Relaxed structures from a DFT study of Pb on Cd's site in CdTe (F-43m)

They can include metastable forms and reference structures, such as a clean host or a free molecule. Learned potentials proposed many of the starting structures, and made any amorphous part.

A periodic cell (Cd26PbTe27, charge +2), relaxed in r2SCAN+rVV10 with forces of up to 0.11 eV/Å left:
54
Lattice="9.7754 0 -9.7754 0 9.7754 -9.7754 9.7754 9.7754 0" pbc="T T T"
Te 14.684 14.673 -17.898
Te 17.886 17.865 -17.888
Te 11.485 11.473 -17.832
Te 14.669 11.431 -14.659
Te 11.432 14.667 -14.651
Te 17.9 14.669 -14.675
Te 14.663 17.901 -14.664
Te 11.402 8.145 -14.63
Te 8.151 11.389 -14.645
Cd 6.529 6.538 -13.02
Cd 9.773 9.784 -13.003
Cd 13.014 13.021 -13.006
Te 17.844 11.458 -11.489
Te 11.392 4.904 -11.395
Te 8.14 8.146 -11.405
Te 14.628 8.143 -11.403
Te 4.9 11.393 -11.39
Te 11.398 11.398 -11.398
Te 8.148 14.627 -11.406
Te 14.644 14.673 -11.426
Te 11.442 17.868 -11.442
Pb 9.782 0.046 -9.77
Cd 9.774 6.56 -9.777
Cd 6.543 9.784 -9.774
Cd 13.005 9.784 -9.769
Cd 9.775 13.022 -9.772
Cd 6.459 3.318 -9.717
Cd 3.301 6.481 -9.691
Te 8.152 4.902 -8.162
Te 14.647 11.391 -8.158
Te 4.916 8.147 -8.144
Te 11.403 8.142 -8.146
Te 8.152 11.395 -8.149
Te 11.401 14.631 -8.146
Cd 6.47 0.061 -6.472
Cd 3.267 3.258 -6.512
Cd 9.697 3.327 -6.453
Cd 0.08 6.48 -6.47
Cd 6.508 6.498 -6.508
Cd 13.024 6.542 -6.53
Cd 3.315 9.697 -6.455
Cd 9.776 9.777 -6.538
Cd 6.545 13.023 -6.538
Te 4.887 4.868 -4.89
Te 8.15 8.134 -4.915
Te 11.396 11.389 -4.908
Cd 3.31 0.068 -3.306
Cd 0.073 3.318 -3.318
Cd 6.506 3.256 -3.263
Cd 3.27 6.496 -3.268
Cd 9.706 6.473 -3.297
Cd 6.464 9.684 -3.313
Cd 3.315 3.328 -0.062
Cd 6.478 6.48 -0.084

A periodic cell (Cd26PbTe27), relaxed in r2SCAN+rVV10:
54
Lattice="9.7754 0 -9.7754 0 9.7754 -9.7754 9.7754 9.7754 0" pbc="T T T"
Te 11.425 11.46 -17.925
Te 14.642 14.62 -17.942
Te 17.697 17.809 -17.67
Cd 9.773 6.499 -16.245
Te 11.405 8.166 -14.679
Te 14.667 11.382 -14.704
Te 11.418 14.616 -14.722
Te 17.924 14.625 -14.661
Te 14.666 17.873 -14.673
Te 8.138 11.437 -14.633
Cd 13.054 13.031 -13.073
Cd 9.841 16.268 -13.086
Cd 6.547 6.513 -13.045
Cd 13.055 6.588 -13.034
Cd 9.782 9.796 -13.038
Cd 16.312 9.822 -13.044
Te 11.672 17.801 -11.632
Te 17.86 11.543 -11.458
Te 11.417 4.934 -11.416
Te 8.151 8.149 -11.421
Te 14.691 8.18 -11.394
Te 4.929 11.428 -11.416
Te 11.416 11.417 -11.42
Te 14.694 14.627 -11.443
Te 8.186 14.727 -11.379
Cd 3.333 6.481 -9.806
Cd 9.774 6.547 -9.772
Cd 6.53 9.781 -9.782
Cd 13.037 9.802 -9.778
Cd 9.787 13.042 -9.781
Pb 9.731 19.336 -9.828
Cd 6.492 3.306 -9.728
Cd 16.257 6.517 -9.746
Te 4.901 8.139 -8.165
Te 11.418 8.152 -8.152
Te 8.16 11.403 -8.159
Te 11.395 14.708 -8.174
Te 8.138 4.925 -8.136
Te 14.632 11.436 -8.132
Cd 3.26 9.784 -6.561
Cd 3.239 3.333 -6.523
Cd 9.738 3.263 -6.537
Cd 13.042 6.506 -6.548
Cd 6.519 6.563 -6.48
Cd 9.787 9.786 -6.522
Cd 6.524 13.039 -6.536
Cd 6.423 0.091 -6.417
Te 4.888 4.914 -4.874
Te 8.179 8.159 -4.868
Te 11.416 11.425 -4.911
Cd 3.369 0.084 -3.356
Cd 0.05 3.301 -3.27
Cd 6.552 3.343 -3.225
Cd 3.256 3.275 -0.055

A periodic cell (Cd26PbTe27, charge +1, atomic moments summing to 0.7 μB), relaxed in r2SCAN+rVV10:
54
Lattice="9.7754 0 -9.7754 0 9.7754 -9.7754 9.7754 9.7754 0" pbc="T T T"
Te 14.673 14.666 -17.902
Te 11.514 11.52 -17.81
Te 17.825 17.829 -17.822
Te 14.667 11.419 -14.66
Te 11.425 14.662 -14.657
Te 17.903 14.665 -14.669
Te 14.662 17.899 -14.664
Te 11.403 8.142 -14.643
Te 8.148 11.392 -14.649
Cd 6.525 6.532 -13.026
Cd 9.776 9.781 -13.016
Cd 13.024 13.027 -13.018
Te 17.816 11.516 -11.511
Te 11.507 17.829 -11.501
Te 11.397 4.9 -11.4
Te 8.141 8.145 -11.406
Te 14.644 8.139 -11.404
Te 4.899 11.393 -11.397
Te 11.402 11.397 -11.401
Te 8.146 14.64 -11.404
Te 14.654 14.666 -11.425
Pb 9.78 0.018 -9.773
Cd 9.773 6.548 -9.777
Cd 6.531 9.781 -9.771
Cd 13.019 9.778 -9.774
Cd 9.776 13.027 -9.773
Cd 6.464 3.312 -9.732
Cd 3.297 6.485 -9.727
Te 8.148 4.898 -8.155
Te 14.65 11.392 -8.153
Te 4.904 8.141 -8.144
Te 11.403 8.141 -8.146
Te 8.149 11.396 -8.147
Te 11.402 14.643 -8.148
Cd 6.471 0.043 -6.471
Cd 3.262 3.258 -6.516
Cd 9.723 3.315 -6.463
Cd 0.047 6.486 -6.478
Cd 6.511 6.506 -6.511
Cd 13.028 6.532 -6.524
Cd 3.301 9.73 -6.471
Cd 9.775 9.776 -6.527
Cd 6.533 13.029 -6.527
Te 4.886 4.87 -4.89
Te 8.147 8.135 -4.904
Te 11.4 11.392 -4.902
Cd 3.308 0.045 -3.304
Cd 0.049 3.312 -3.309
Cd 6.512 3.258 -3.26
Cd 3.266 6.506 -3.264
Cd 9.735 6.483 -3.29
Cd 6.48 9.726 -3.295
Cd 3.31 3.318 -0.045
Cd 6.484 6.487 -0.045

A periodic cell (Cd63PbTe64), relaxed in r2SCAN+rVV10:
128
Lattice="-13.0339 0 13.0339 0 13.0339 13.0339 -13.0339 13.0339 0" pbc="T T T"
Cd -3.299 3.303 0.04
Cd -6.495 6.502 0.018
Cd -6.541 3.297 3.278
Cd -0.031 3.27 3.27
Cd -3.266 6.543 3.28
Cd -9.788 6.552 3.255
Cd -13.043 9.73 3.33
Cd -3.369 0.061 3.376
Te -4.893 4.907 4.905
Te -8.148 8.16 4.894
Te -11.409 11.414 4.889
Te -14.676 14.683 4.921
Cd -6.518 0.032 6.523
Cd -9.774 3.289 6.511
Cd -3.265 3.298 6.549
Cd -13.021 6.506 6.54
Cd -6.517 6.548 6.534
Cd -0.007 6.492 6.492
Cd -16.294 9.77 6.529
Cd -9.775 9.797 6.521
Cd -13.039 13.036 6.526
Cd -6.523 13.03 6.511
Cd -9.783 16.278 6.506
Te -11.403 8.16 8.149
Te -8.144 4.902 8.152
Te -4.879 8.165 8.163
Te -14.667 11.404 8.152
Te -8.144 11.41 8.158
Te -17.918 14.677 8.157
Te -11.409 14.661 8.155
Te -14.662 17.944 8.173
Cd -9.664 0.055 9.675
Cd -13.005 3.301 9.752
Cd -6.495 3.295 9.779
Cd -16.289 6.51 9.781
Cd -9.765 6.548 9.774
Cd -19.535 9.768 9.771
Cd -13.036 9.782 9.783
Cd -6.503 9.803 9.791
Cd -16.291 13.043 9.779
Cd -9.777 13.04 9.784
Cd -13.034 16.298 9.782
Cd -6.516 16.284 9.776
Cd -9.765 19.529 9.767
Cd -16.268 19.598 9.805
Te -11.398 4.913 11.404
Te -14.668 8.147 11.407
Te -8.138 8.162 11.409
Te -17.917 11.401 11.402
Te -11.405 11.406 11.414
Te -4.872 11.423 11.422
Te -21.151 14.678 11.401
Te -14.661 14.664 11.412
Te -8.147 14.664 11.416
Te -17.899 17.942 11.41
Te -11.405 17.925 11.414
Te -14.641 21.229 11.428
Cd -9.762 3.278 13.005
Cd -13.039 6.532 13.04
Cd -6.54 6.5 13.028
Cd -22.73 9.715 13.021
Cd -16.29 9.781 13.038
Cd -9.775 9.781 13.041
Cd -19.541 13.031 13.033
Cd -13.033 13.04 13.04
Cd -6.521 13.039 13.045
Cd -16.289 16.299 13.038
Cd -9.776 16.298 13.041
Cd -13.033 19.561 13.039
Pb -13.068 25.878 13.001
Cd -16.353 22.774 13.065
Te -14.672 4.91 14.676
Te -11.404 8.148 14.67
Te -17.921 8.155 14.671
Te -21.175 11.402 14.658
Te -14.659 11.404 14.669
Te -8.146 11.406 14.672
Te -24.399 14.731 14.7
Te -17.914 14.659 14.662
Te -11.403 14.665 14.671
Te -4.916 14.686 14.686
Te -21.182 17.909 14.664
Te -14.657 17.925 14.667
Te -8.162 17.94 14.672
Te -17.967 21.132 14.679
Te -11.41 21.213 14.659
Te -14.894 24.294 14.915
Cd -9.783 6.502 16.286
Cd -19.546 9.788 16.302
Cd -13.03 9.781 16.299
Cd -6.528 9.769 16.298
Cd -22.806 13.034 16.285
Cd -16.287 13.039 16.296
Cd -9.774 13.042 16.299
Cd -19.556 16.283 16.287
Cd -13.031 16.299 16.298
Cd -16.299 19.542 16.299
Te -14.661 8.159 17.935
Te -17.911 11.405 17.928
Te -11.397 11.405 17.928
Te -21.179 14.651 17.919
Te -14.653 14.661 17.927
Te -8.152 14.678 17.927
Te -24.44 17.905 17.915
Te -17.925 17.902 17.92
Te -11.401 17.937 17.915
Te -21.183 21.155 17.916
Te -14.676 21.131 17.969
Te -17.972 24.415 17.975
Cd -19.551 19.538 19.549
Cd -22.8 22.8 19.539
Cd -16.281 9.797 19.571
Cd -13.028 13.034 19.555
Cd -16.29 16.29 19.551
Te -24.417 21.121 21.131
Te -21.131 24.413 21.136
Te -14.644 11.412 21.203
Te -17.934 14.658 21.164
Te -11.395 14.679 21.171
Te -21.179 17.894 21.17
Te -14.668 17.923 21.174
Te -17.918 21.158 21.181
Cd -26.026 22.76 22.749
Cd -16.3 13.055 22.797
Te -24.188 24.284 24.217
Te -14.744 14.791 24.37
Te -17.931 17.922 24.435
Te -21.128 21.121 24.419

A periodic cell (Cd63PbTe64, charge +2), relaxed in r2SCAN+rVV10:
128
Lattice="-13.0339 0 13.0339 0 13.0339 13.0339 -13.0339 13.0339 0" pbc="T T T"
Cd -6.52 6.52 0.007
Cd -3.321 3.322 0.065
Cd -9.719 9.721 0.078
Cd -3.315 0.07 3.314
Cd -6.532 3.268 3.27
Cd -0.074 3.325 3.324
Cd -9.759 6.494 3.274
Cd -3.272 6.527 3.271
Cd -12.957 9.721 3.316
Cd -6.496 9.756 3.276
Cd -9.71 12.957 3.326
Te -4.887 4.882 4.886
Te -8.145 8.141 4.889
Te -11.406 11.407 4.922
Te -14.66 14.658 4.915
Cd -6.516 0.007 6.516
Cd -9.761 3.269 6.499
Cd -3.273 3.269 6.535
Cd -13.026 6.52 6.512
Cd -6.517 6.509 6.516
Cd -0.008 6.521 6.521
Cd -16.287 9.783 6.534
Cd -9.759 9.756 6.537
Cd -3.274 9.754 6.497
Cd -6.516 13.026 6.516
Cd -9.78 16.291 6.539
Cd -13.034 13.037 6.562
Te -8.148 4.881 8.147
Te -4.89 8.141 8.144
Te -8.149 11.413 8.148
Te -17.921 14.653 8.149
Te -14.655 17.916 8.147
Te -11.412 8.144 8.15
Te -14.666 11.404 8.158
Te -11.402 14.667 8.16
Cd -9.717 0.072 9.717
Cd -12.962 3.324 9.71
Cd -0.073 9.72 9.72
Cd -3.323 12.953 9.71
Cd -6.502 3.268 9.764
Cd -16.29 6.541 9.775
Cd -9.762 6.528 9.763
Cd -3.275 6.495 9.759
Cd -19.534 9.782 9.781
Cd -13.028 9.782 9.78
Cd -6.538 9.757 9.758
Cd -16.287 13.04 9.782
Cd -9.784 13.026 9.784
Cd -13.042 16.286 9.784
Cd -6.539 16.289 9.777
Cd -9.781 19.536 9.782
Te -11.411 4.914 11.412
Te -8.15 8.144 11.412
Te -14.667 8.16 11.401
Te -17.911 11.403 11.403
Te -11.409 11.405 11.409
Te -4.92 11.406 11.406
Te -21.155 14.658 11.412
Te -14.661 14.657 11.409
Te -8.159 14.666 11.402
Te -17.92 17.916 11.413
Te -11.402 17.91 11.403
Te -14.661 21.149 11.405
Pb -13.031 0.016 13.032
Cd -9.713 3.324 12.968
Cd -6.512 6.521 13.026
Cd -13.034 6.565 13.034
Cd -3.313 9.722 12.956
Cd -16.288 9.781 13.04
Cd -9.78 9.782 13.027
Cd -19.506 13.037 13.035
Cd -13.034 13.033 13.034
Cd -6.561 13.036 13.034
Cd -16.284 16.286 13.028
Cd -9.783 16.286 13.04
Cd -13.034 19.509 13.034
Te -14.658 4.914 14.655
Te -17.918 8.144 14.656
Te -11.401 8.16 14.667
Te -21.147 11.407 14.663
Te -14.66 11.405 14.659
Te -8.156 11.401 14.665
Te -24.385 14.717 14.724
Te -17.908 14.667 14.666
Te -11.407 14.657 14.66
Te -4.912 14.658 14.656
Te -21.175 17.928 14.682
Te -14.665 17.91 14.666
Te -8.146 17.916 14.654
Te -11.406 21.149 14.662
Te -17.917 21.185 14.675
Te -14.707 24.394 14.708
Cd -9.777 6.541 16.291
Cd -13.041 9.782 16.287
Cd -6.532 9.781 16.286
Cd -16.284 13.026 16.284
Cd -9.781 13.038 16.286
Cd -19.528 16.292 16.29
Cd -13.026 16.285 16.284
Cd -16.285 19.537 16.286
Te -14.656 8.143 17.917
Te -17.916 11.411 17.92
Te -11.402 11.401 17.911
Te -21.177 14.684 17.924
Te -14.666 14.666 17.908
Te -8.147 14.653 17.917
Te -24.421 17.927 17.925
Te -17.921 17.931 17.923
Te -11.413 17.916 17.92
Te -21.173 21.182 17.924
Te -14.677 21.185 17.92
Te -17.92 24.426 17.92
Cd -9.778 9.781 19.532
Cd -13.035 13.035 19.506
Cd -16.289 16.29 19.53
Cd -19.55 19.553 19.55
Te -14.66 11.404 21.148
Te -17.922 14.68 21.178
Te -11.409 14.658 21.151
Te -21.178 17.93 21.178
Te -14.68 17.927 21.176
Te -24.423 21.183 21.18
Te -17.926 21.184 21.175
Te -21.18 24.424 21.179
Te -14.717 14.715 24.38
Te -17.926 17.927 24.418
Te -21.182 21.185 24.425
Te -24.389 24.392 24.39

A periodic cell (Cd63PbTe64), relaxed in r2SCAN+rVV10:
128
Lattice="-13.0339 0 13.0339 0 13.0339 13.0339 -13.0339 13.0339 0" pbc="T T T"
Cd -3.291 3.293 0.027
Cd -6.492 6.497 0.021
Cd -3.326 0.032 3.334
Cd -6.529 3.286 3.274
Cd -0.021 3.288 3.289
Cd -9.778 6.543 3.264
Cd -3.264 6.534 3.272
Cd -13.031 9.721 3.331
Cd -9.748 13.029 3.287
Te -4.893 4.91 4.9
Te -8.145 8.164 4.894
Te -11.406 11.415 4.895
Te -14.673 14.683 4.91
Cd -6.515 0.029 6.522
Cd -9.77 3.277 6.515
Cd -3.264 3.283 6.535
Cd -13.014 6.496 6.543
Cd -6.516 6.538 6.529
Cd -0.018 6.49 6.496
Cd -16.29 9.764 6.528
Cd -9.775 9.785 6.522
Cd -13.037 13.039 6.526
Cd -6.521 13.02 6.516
Cd -9.771 16.279 6.524
Te -8.143 4.906 8.149
Te -11.403 8.158 8.147
Te -4.884 8.166 8.156
Te -14.666 11.409 8.151
Te -8.149 11.412 8.154
Te -17.919 14.678 8.155
Te -11.408 14.671 8.154
Te -14.67 17.937 8.163
Cd -9.702 0.024 9.708
Cd -13.011 3.302 9.745
Cd -3.292 13.039 9.745
Cd -6.505 3.281 9.777
Cd -16.291 6.514 9.781
Cd -9.77 6.535 9.774
Cd -3.247 6.549 9.792
Cd -19.541 9.761 9.78
Cd -13.034 9.776 9.78
Cd -6.513 9.79 9.784
Cd -16.291 13.038 9.78
Cd -9.777 13.038 9.783
Cd -13.034 16.299 9.783
Cd -6.521 16.284 9.774
Cd -9.768 19.535 9.775
Te -11.399 4.911 11.403
Te -14.666 8.151 11.408
Te -8.147 8.16 11.405
Te -17.918 11.405 11.404
Te -11.403 11.407 11.41
Te -4.886 11.418 11.415
Te -21.166 14.677 11.397
Te -14.661 14.669 11.412
Te -8.15 14.671 11.41
Te -17.91 17.937 11.403
Te -11.406 17.932 11.411
Te -14.653 21.212 11.416
Cd -9.75 3.285 13.014
Cd -13.035 6.521 13.039
Cd -6.546 6.49 13.017
Cd -22.735 9.718 13.039
Cd -16.291 9.776 13.042
Cd -9.775 9.775 13.044
Cd -19.543 13.038 13.031
Cd -13.031 13.033 13.042
Cd -6.52 13.041 13.045
Cd -16.287 16.3 13.04
Cd -9.775 16.3 13.04
Cd -13.028 19.566 13.039
Cd -16.354 22.759 13.049
Pb -13.046 25.986 13.018
Te -14.671 4.908 14.674
Te -11.403 8.147 14.672
Te -17.924 8.157 14.67
Te -21.172 11.414 14.663
Te -14.659 11.406 14.671
Te -8.143 11.406 14.672
Te -17.914 14.669 14.664
Te -11.402 14.669 14.67
Te -4.906 14.683 14.681
Te -21.174 17.92 14.674
Te -14.657 17.935 14.663
Te -8.157 17.94 14.673
Te -17.966 21.132 14.673
Te -11.403 21.202 14.667
Te -24.339 14.773 14.767
Te -14.842 24.279 14.859
Cd -19.55 9.785 16.297
Cd -13.029 9.774 16.303
Cd -16.287 13.035 16.297
Cd -9.773 13.033 16.299
Cd -19.543 16.283 16.3
Cd -13.032 16.299 16.294
Cd -22.81 19.543 16.294
Cd -16.294 19.544 16.299
Cd -19.554 22.793 16.298
Te -14.666 8.157 17.93
Te -17.916 11.409 17.925
Te -11.399 11.405 17.93
Te -21.165 14.664 17.936
Te -14.657 14.669 17.921
Te -8.15 14.676 17.924
Te -24.429 17.922 17.934
Te -17.922 17.919 17.925
Te -11.399 17.933 17.917
Te -21.182 21.162 17.922
Te -14.671 21.137 17.967
Te -17.957 24.422 17.962
Cd -16.297 16.283 19.548
Cd -22.807 22.791 19.549
Cd -16.288 9.787 19.562
Cd -13.026 13.038 19.553
Cd -19.552 19.536 19.555
Te -24.424 21.127 21.139
Te -21.14 24.418 21.143
Te -14.656 11.416 21.187
Te -17.946 14.669 21.16
Te -11.396 14.679 21.173
Te -21.179 17.911 21.179
Te -14.676 17.931 21.168
Te -17.922 21.166 21.18
Cd -26.053 22.752 22.743
Te -14.784 14.806 24.317
Te -24.245 24.271 24.258
Te -17.935 17.929 24.43
Te -21.138 21.133 24.429

A periodic cell (Cd63PbTe64, charge +1, atomic moments summing to 0.7 μB), relaxed in r2SCAN+rVV10:
128
Lattice="-13.0339 0 13.0339 0 13.0339 13.0339 -13.0339 13.0339 0" pbc="T T T"
Cd -3.314 3.318 0.042
Cd -6.521 6.524 0.011
Cd -9.728 9.733 0.044
Cd -3.31 0.045 3.31
Cd -6.527 3.267 3.265
Cd -0.046 3.319 3.314
Cd -9.768 6.508 3.265
Cd -3.267 6.526 3.268
Cd -12.989 9.733 3.306
Cd -6.508 9.768 3.269
Cd -9.724 12.994 3.312
Te -4.888 4.885 4.889
Te -8.146 8.143 4.888
Te -11.404 11.408 4.907
Te -14.662 14.664 4.903
Cd -6.516 0.014 6.516
Cd -9.768 3.267 6.506
Cd -3.266 3.267 6.529
Cd -13.021 6.524 6.512
Cd -6.517 6.515 6.517
Cd -0.011 6.524 6.523
Cd -16.289 9.779 6.527
Cd -9.765 9.768 6.527
Cd -3.266 9.765 6.51
Cd -13.035 13.037 6.541
Cd -6.516 13.025 6.518
Cd -9.779 16.292 6.527
Te -8.145 4.886 8.146
Te -11.405 8.149 8.15
Te -4.889 8.142 8.146
Te -17.919 14.662 8.15
Te -14.665 11.405 8.153
Te -8.148 11.408 8.15
Te -11.404 14.665 8.153
Te -14.66 17.92 8.15
Cd -9.721 0.046 9.723
Cd -12.989 3.319 9.72
Cd -0.042 9.732 9.73
Cd -3.309 12.993 9.726
Cd -6.506 3.268 9.77
Cd -16.292 6.53 9.775
Cd -9.765 6.527 9.767
Cd -3.266 6.509 9.768
Cd -19.541 9.778 9.778
Cd -13.031 9.78 9.777
Cd -6.525 9.768 9.767
Cd -16.29 13.036 9.781
Cd -9.78 13.031 9.78
Cd -13.038 16.29 9.781
Cd -6.528 16.293 9.776
Cd -9.777 19.542 9.778
Te -11.407 4.908 11.407
Te -14.666 8.154 11.402
Te -8.147 8.15 11.408
Te -17.917 11.402 11.406
Te -11.408 11.405 11.406
Te -4.903 11.407 11.405
Te -21.165 14.664 11.408
Te -14.662 14.661 11.407
Te -8.153 14.665 11.404
Te -17.918 17.921 11.409
Te -11.404 17.917 11.404
Te -14.663 21.167 11.405
Pb -13.032 0.017 13.033
Cd -9.72 3.32 12.991
Cd -13.034 6.547 13.034
Cd -6.511 6.525 13.024
Cd -3.303 9.734 12.991
Cd -16.29 9.778 13.037
Cd -9.778 9.78 13.03
Cd -19.528 13.036 13.035
Cd -13.034 13.033 13.034
Cd -6.54 13.036 13.034
Cd -16.288 16.29 13.031
Cd -9.78 16.29 13.037
Cd -13.034 19.532 13.034
Te -14.662 4.908 14.66
Te -17.919 8.149 14.662
Te -11.402 8.153 14.665
Te -21.164 11.408 14.665
Te -14.663 11.404 14.66
Te -8.152 11.404 14.664
Te -17.916 14.665 14.665
Te -11.407 14.66 14.662
Te -4.901 14.663 14.66
Te -21.163 17.94 14.675
Te -14.664 17.918 14.664
Te -8.149 17.92 14.659
Te -17.927 21.176 14.672
Te -11.405 21.168 14.663
Te -24.332 14.777 14.771
Te -14.757 24.35 14.76
Cd -9.776 6.531 16.292
Cd -13.038 9.78 16.289
Cd -6.527 9.778 16.289
Cd -16.289 13.029 16.289
Cd -9.779 13.036 16.289
Cd -19.538 16.294 16.292
Cd -13.031 16.29 16.288
Cd -16.289 19.544 16.29
Te -14.66 8.148 17.919
Te -17.917 11.406 17.922
Te -11.404 11.403 17.916
Te -21.167 14.677 17.934
Te -14.664 14.664 17.915
Te -8.148 14.661 17.918
Te -24.429 17.94 17.938
Te -17.918 17.925 17.924
Te -11.407 17.919 17.918
Te -21.176 21.182 17.924
Te -14.671 21.175 17.929
Te -17.934 24.428 17.934
Cd -9.776 9.779 19.541
Cd -13.034 13.035 19.529
Cd -16.288 16.291 19.542
Cd -19.549 19.551 19.55
Te -14.663 11.406 21.166
Te -17.933 14.675 21.169
Te -11.406 14.664 21.166
Te -21.18 17.925 21.177
Te -14.671 17.941 21.164
Te -24.428 21.174 21.173
Te -17.924 21.182 21.177
Te -21.166 24.43 21.166
Te -14.768 14.776 24.333
Te -24.339 24.349 24.341
Te -17.938 17.94 24.427
Te -21.173 21.174 24.43

A periodic cell (Cd26PbTe27), relaxed in r2SCAN+rVV10:
54
Lattice="9.7754 0 -9.7754 0 9.7754 -9.7754 9.7754 9.7754 0" pbc="T T T"
Cd 16.244 16.255 -19.499
Te 11.38 11.454 -17.957
Te 14.628 14.592 -17.908
Te 17.665 17.764 -17.628
Cd 12.983 9.817 -16.346
Cd 13.023 16.262 -16.296
Cd 9.762 6.467 -16.221
Te 11.405 8.148 -14.682
Te 14.66 11.334 -14.669
Te 11.408 14.594 -14.696
Te 14.666 17.84 -14.652
Te 8.149 11.396 -14.624
Te 17.91 14.594 -14.634
Cd 13.057 13.005 -13.062
Cd 9.837 16.265 -13.062
Cd 6.544 6.492 -13.01
Cd 9.791 9.754 -13.015
Cd 16.35 9.841 -12.974
Cd 6.57 13.083 -12.999
Te 11.704 17.783 -11.644
Te 11.446 4.935 -11.426
Te 8.159 8.118 -11.391
Te 14.707 8.159 -11.383
Te 4.943 11.408 -11.405
Te 11.411 11.396 -11.402
Te 17.926 11.529 -11.396
Te 14.694 14.597 -11.421
Te 8.18 14.712 -11.371
Cd 3.338 6.467 -9.786
Cd 9.79 6.502 -9.754
Cd 6.535 9.754 -9.759
Cd 13.033 9.767 -9.776
Cd 9.786 13.031 -9.769
Pb 9.727 19.248 -9.799
Cd 6.503 3.292 -9.702
Te 11.393 14.695 -8.16
Te 8.124 4.929 -8.105
Te 4.879 8.146 -8.141
Te 11.415 8.131 -8.136
Te 8.158 11.391 -8.143
Te 14.635 11.405 -8.133
Cd 3.243 3.305 -6.532
Cd 9.724 3.256 -6.517
Cd 6.501 6.578 -6.455
Cd 9.777 9.764 -6.511
Cd 6.502 12.998 -6.499
Cd 6.406 0.071 -6.395
Te 4.899 4.875 -4.874
Te 11.417 11.411 -4.913
Te 8.173 8.158 -4.836
Cd 3.387 0.087 -3.365
Cd 0.072 3.294 -3.264
Cd 3.313 6.582 -3.282
Cd 3.269 3.265 -0.058

A periodic cell (Cd26PbTe27, charge +2), relaxed in HSE06:
54
Lattice="9.7754 0 -9.7754 0 9.7754 -9.7754 9.7754 9.7754 0" pbc="T T T"
Te 11.463 11.448 -17.856
Te 14.68 14.673 -17.9
Te 17.908 17.89 -17.91
Te 14.668 11.429 -14.659
Te 11.428 14.669 -14.651
Te 17.902 14.67 -14.674
Te 14.663 17.904 -14.664
Te 11.402 8.144 -14.633
Te 8.153 11.389 -14.645
Cd 6.528 6.54 -13.021
Cd 9.774 9.782 -13.003
Cd 13.014 13.024 -13.007
Te 17.867 11.435 -11.464
Te 11.393 4.899 -11.394
Te 8.143 8.144 -11.404
Te 14.632 8.141 -11.403
Te 4.901 11.391 -11.391
Te 11.399 11.396 -11.4
Te 8.147 14.626 -11.405
Te 14.649 14.671 -11.424
Te 11.417 17.892 -11.42
Pb 9.782 0.05 -9.77
Cd 9.774 6.557 -9.776
Cd 6.544 9.782 -9.773
Cd 13.005 9.781 -9.772
Cd 9.776 13.016 -9.772
Cd 6.453 3.324 -9.709
Cd 3.303 6.477 -9.691
Te 8.154 4.898 -8.161
Te 14.647 11.389 -8.159
Te 4.913 8.145 -8.146
Te 11.403 8.141 -8.147
Te 8.15 11.394 -8.149
Te 11.402 14.63 -8.147
Cd 6.468 0.07 -6.468
Cd 3.268 3.257 -6.511
Cd 0.083 6.476 -6.469
Cd 6.508 6.497 -6.51
Cd 13.024 6.543 -6.528
Cd 9.776 9.778 -6.541
Cd 6.544 13.026 -6.537
Cd 9.696 3.333 -6.446
Cd 3.323 9.693 -6.448
Te 4.886 4.869 -4.889
Te 8.148 8.136 -4.917
Te 11.395 11.389 -4.907
Cd 3.312 0.073 -3.308
Cd 0.076 3.325 -3.324
Cd 6.506 3.256 -3.265
Cd 3.267 6.497 -3.266
Cd 9.698 6.473 -3.299
Cd 6.458 9.684 -3.319
Cd 3.325 3.333 -0.067
Cd 6.476 6.476 -0.084

A periodic cell (Cd26PbTe27, charge +1, net moment 1 μB), relaxed in HSE06 with forces of up to 0.10 eV/Å left:
54
Lattice="9.7754 0 -9.7754 0 9.7754 -9.7754 9.7754 9.7754 0" pbc="T T T"
Te 14.671 14.663 -17.908
Te 11.492 11.496 -17.831
Te 17.846 17.846 -17.844
Te 11.404 8.141 -14.652
Te 8.147 11.395 -14.655
Te 14.666 11.41 -14.661
Te 11.417 14.66 -14.658
Te 17.909 14.662 -14.668
Te 14.662 17.902 -14.664
Cd 6.526 6.531 -13.025
Cd 9.777 9.781 -13.02
Cd 13.025 13.027 -13.022
Te 17.837 11.492 -11.491
Te 11.484 17.846 -11.481
Te 11.401 4.893 -11.403
Te 8.144 8.145 -11.403
Te 14.653 8.139 -11.405
Te 4.893 11.397 -11.4
Te 11.402 11.397 -11.401
Te 8.147 14.649 -11.403
Te 14.656 14.662 -11.418
Pb 9.779 0.02 -9.773
Cd 9.774 6.54 -9.776
Cd 6.527 9.781 -9.771
Cd 13.022 9.778 -9.774
Cd 9.776 13.03 -9.773
Cd 6.47 3.308 -9.733
Cd 3.293 6.488 -9.732
Te 8.146 4.892 -8.151
Te 14.655 11.395 -8.151
Te 4.896 8.14 -8.144
Te 11.402 8.142 -8.147
Te 8.149 11.396 -8.147
Te 11.402 14.65 -8.148
Cd 6.475 0.042 -6.475
Cd 3.26 3.26 -6.516
Cd 9.726 3.312 -6.468
Cd 0.043 6.488 -6.481
Cd 6.511 6.51 -6.51
Cd 13.026 6.53 -6.524
Cd 3.297 9.734 -6.475
Cd 9.774 9.777 -6.524
Cd 6.53 13.029 -6.525
Te 4.886 4.872 -4.889
Te 8.146 8.136 -4.896
Te 11.401 11.394 -4.896
Cd 3.303 0.043 -3.3
Cd 0.047 3.309 -3.304
Cd 6.514 3.261 -3.258
Cd 3.266 6.511 -3.264
Cd 9.738 6.487 -3.287
Cd 6.484 9.731 -3.292
Cd 3.305 3.313 -0.042
Cd 6.488 6.49 -0.04
